| Crystal | Symmetry | System | Theory | Result | measured |
|---|---|---|---|---|---|
| ReCl2 | R-3m | - | DFT-r2SCAN | atomic volume 18 Å³ per atom | - |
| TlAuS | Pnma | - | r²SCAN+rVV10 | ΔHf -0.2 eV/atom | - |
| rock-salt indium nitride | Fm-3m | compare: structure | DFT (LDA) | DFT-LDA atomic volume 12.21 Å³ per atom; LDA formation energy 0.011 eV/atom | InN (P63mc): volume = 15.39 Å³/atom (diffraction), formation enthalpy = -4.8 kcal/mol (298 K) |
| SrCu2O3 (strontium copper oxide) | Cmmm | - | DFT-r2SCAN | density 5.51 g/cm^3; E_hull (compound itself excluded from the hull) 0 meV per atom; E_coh per atom 4.56 eV/atom | - |